DFT results

Compound; Symmetry; System; Method; Result; measured
Ca2HfGeO6; I4/m; -; r2SCANh; calculated electronic band gap 5.96 eV; -
YScN2; C2/m; -; PET-MAD-S 1.6 (machine-learned potential); "polycrystalline shear wave velocity 5.083 km/s; θ_D from elastic constants 707.7 K"; -
trigonal lithium hexafluorozirconate; -; -; HSE; atomic volume 11.2 Å³/atom; volume = 11.12 Å³/atom (diffraction)
ZrIr3B; Pm-3m; -; PET-OMat-S (machine-learned potential); bulk modulus B 250 GPa; -
NbRh2Al; Fm-3m; -; MS1; atomic volume 14.8 Å³/atom; -
CoPt2; I4/mmm; +1% biaxial strain parallel to (001); r²SCAN; "D(E) averaged from about 0.2 eV below to about 0.2 eV above E_F 0.702 states/eV per atom; average Fermi velocity 5.205 10⁵ m/s; spin polarization near the Fermi level -52.23 %; largest local magnetic moment (spin contribution) 2.202 μ_B"; -
Ti5CrMn6; Immm; P = 10 GPa; CHGNet 0.3.0 (machine-learned potential); atomic volume 12.3 Å³/atom; -
VGaF3; Pm-3m; +2% biaxial strain parallel to (001); r2SCAN0; total magnetic moment per atom 0.00 μB/atom; -
In5GaSb6; C222; +1% biaxial strain parallel to (010); GGA-PBEsol; calculated electronic band gap 0.00 eV; -
Tl2WBr6; Fm-3m; -3% biaxial strain in (111), no Poisson relaxation; PET-OMat-S (machine-learned potential); "strain-induced change in total energy 6.711 meV/atom; average in-plane stress (tensile positive) -1.193 GPa"; -
CoAg3Al3; R3m; -; PET-OMat-S (machine-learned potential); atomic volume 15.9 Å³/atom; -
orthorhombic lead fluoride; -; -; WC; atomic volume 15.6 Å³/atom; volume = 16.01 Å³/atom (diffraction)